monoclinic HfSi5N8 [Pm] by GFN1-xTB (tight binding) (remark: doubtful) -> average electron effective mass 6.01 m_e
rhombohedral Al2PSb [R3m], -2% (0001) biaxial strain by PET-OMat-S (machine-learned potential) -> average volume per atom 25 Å³ per atom
orthorhombic zinc silicon nitride, under an applied pressure of 15 GPa by r2SCAN -> unit-cell parameter a 5.127 Å, b 6.129 Å, c-axis length 4.930 Å, calculated density 5.209 g/cm3, average nearest-neighbor distance 1.780 Å, distance from zinc to the closest atom in its first coordination shell 1.982 Å; vs lab value: ZnSiN2 (Pna21): a = 5.246, b = 6.28, c = 5.022 Å (powder XRD, on the paper's own axes)
1T-TiSe2 [P-3m1] by optB88-vdW -> average volume per atom 23 Å³ per atom; vs lab value: volume = 21.80 Å³/atom (diffraction)